Calculated properties

formula & space group & system & theory & remark & result & measured \\
\hline
Ti3MoSi4 & Pmmm & -2.25% biaxial strain in the (010) plane, other dimensions held & r²SCAN & - & density of states within about 0.2 eV of the Fermi level 0.525 states/eV per atom; energy relative to the unstrained cell 20.87 meV/atom; mean in-plane stress, positive in tension -10.94 GPa & - \\
CoNiGe4 & R-3m & -1% uniaxial strain along [0001] & PBEsol & - & volume 14.7 Å³ per atom & - \\
SrTiO3 & Pnma & on the lattice of SrHfO3 & RPBE & doubtful & hole mass (harmonic mean over directions) 1.291 m_e & - \\
Al4Se3S & Pm & - & PBE+D3(BJ) & - & density 3.293 g/cm³; mean distance to the nearest neighbour 2.401 Å; lattice constant a 6.379 Å; lattice constant b 3.688 Å; lattice constant c 8.351 Å; β of the conventional cell 104.7 ° & - \\
NbP$_2$Ta & Imm2 & ε$_{biax}$ = +3% in the (001) plane & rev-vdW-DF2 & - & lowest optical phonon at the zone centre (negative if imaginary) 141.1 cm⁻¹ & - \\
Ge$_3$Si$_2$ & R3m & - & LDA & - & mean electron effective mass 0.05 electron masses & - \\
gallium(II) telluride (GaTe) & - & 2D form, biaxial strain ε$_∥$ = +1.2% & MACE-MPA-0 (machine-learned potential) & - & lowest optical phonon at the zone centre (negative if imaginary) 44.35 cm⁻¹ & - \\
CN$_2$NbTi$_2$ & P3m1 & - & MACE-MPA-0 (machine-learned potential) & without LO-TO splitting & highest zone-center phonon frequency 608 cm⁻¹ & - \\
Al$_2$Mn$_2$Sc$_4$Sn$_3$ & Ibam & - & PBE & - & volume 20.4 Å³ per atom & - \\
C$_2$CrTi & R$\bar{3}$m & - & PBE & - & density of states within about 0.2 eV of the Fermi level 0.474 states/eV per atom; mean Fermi velocity 2.899 10⁵ m/s & - \\
MoS$_4$W & - & 2D form, biaxial strain ε$_∥$ = +0.5% & r²SCAN & - & ionization potential 5.99 eV & - \\
O$_8$PbSiSn$_2$ & P2 & - & SevenNet-0 (machine-learned potential) & - & volume 11.6 Å³ per atom & - \\
GeMg$_2$O$_6$Sn & R3 & - & SevenNet-l3i5+D3(BJ) (machine-learned potential) & - & shear modulus (Hill average) 95.08 GPa; Young's modulus (Hill average) 242.0 GPa; elastic constant C11 315.9 GPa; elastic constant C12 124.0 GPa; elastic constant C13 107.3 GPa; elastic constant C33 289.2 GPa & - \\
BiO$_{10}$Sb$_2$Ta & Amm2 & - & PBEsol & - & hole mass (harmonic mean over directions) 3.023 m_e & - \\
CuLiO$_6$Pt$_2$ & R32 & - & PBE & - & density 8.722 g/cm³; mean distance to the nearest neighbour 1.896 Å; lattice constant a 5.215 Å; lattice constant c 13.50 Å; mean distance from the Pt site to its 6 nearest neighbours 2.019 Å & - \\
AlInSe$_3$ & Cm & - & optB88-vdW & doubtful: it includes the strain energy of another functional's geometry & formation energy -0.65 eV per atom & - \\
MgCd4Te5 & Imm2 & +2.4% biaxial strain in the (010) plane & PBE & - & mean in-plane stress, positive in tension 1.398 GPa & - \\
Al$_2$AsP & R3m & ε$_{biax}$ = +2.4% in the (0001) plane & r²SCAN+D3(BJ) & - & calculated band gap 1.70 eV & - \\
kutnahorite (C$_2$CaMnO$_6$) & - & - & LDA+U & - & volume 10.6 Å³ per atom & - \\
Hg2SSe & Cm & - & PBEsol & - & lowest optical phonon at the zone centre (negative if imaginary) 19.93 cm⁻¹ & - \\
HfO$_8$Zr$_3$ & Pmm2 & - & HSE06@PBE & - & calculated band gap 6.18 eV & - \\
LaBiGa2O6 & P4/mmm & at 2.5 GPa & RPBE & - & calculated band gap 2.61 eV & - \\
F$_6$O$_4$PbZr$_3$ & Fm$\bar{3}$m & external pressure of 8 GPa & HSE06@PBE & - & calculated smallest direct gap 4.875 eV & - \\
Co$_2$Fe$_3$Pt & P4/mmm & - & PBE & - & density of states within about 0.2 eV of the Fermi level 0.706 states/eV per atom; spin polarisation near the Fermi level -53.71 %; largest spin moment on one atom 2.802 μB & - \\
EuFe$_6$Ga$_2$Ge$_4$ & P6/mmm & - & PBE+U & - & volume 14.3 Å³ per atom & - \\
hexagonal cadmium telluride & - & initial space group Cmc21 & PET-OMat-S (machine-learned potential) & - & elastic constant C44 10.91 GPa; energy relative to the wurtzite structure 0.00 meV/atom; Poisson's ratio (Hill average) 0.326; longitudinal speed of sound in a polycrystal 2.995 km/s; transverse speed of sound in a polycrystal 1.522 km/s; elastic Debye temperature 153.2 K & CdTe (F-43m): Poisson's ratio 0.4; CdTe (zincblende, F-43m): longitudinal speed of sound 3.4 km/s (300 K), transverse speed of sound 1.7 km/s (300 K), Debye temperature 160 K (calorimetric, low-temperature limit) \\
Mo$_5$W$_3$ & C2 & ε$_{biax}$ = +2.4% in the (001) plane & EAM (force field) & - & energy relative to the unstrained cell 26.95 meV/atom; mean in-plane stress, positive in tension 11.08 GPa & - \\
MoO$_6$W & Amm2 & ε$_{biax}$ = +2% in the (001) plane & CHGNet 0.3.0 (machine-learned potential) & without LO-TO splitting & highest zone-center phonon frequency 852 cm⁻¹ & - \\
AlInO$_3$ & R32 & ε$_{biax}$ = -1.2% in the (10$\bar{1}$0) plane & PBE & doubtful & hole mass (harmonic mean over directions) 1.683 m_e & - \\
InAl2Sb3 & P3m1 & at 3 GPa & HSE06@PBE & - & calculated band gap 1.47 eV & - \\
KLiTe & P4/nmm & ε$_{biax}$ = +2% in the (001) plane & PBEsol & - & volume 29.8 Å³ per atom & unstrained KLiTe (P4/nmm): volume 30.12 Å³/atom (diffraction) \\
Ge$_2$S$_2$SeTe & - & 2D form, biaxial strain ε$_∥$ = +1.6% & r²SCAN & doubtful & work function 4.99 eV & - \\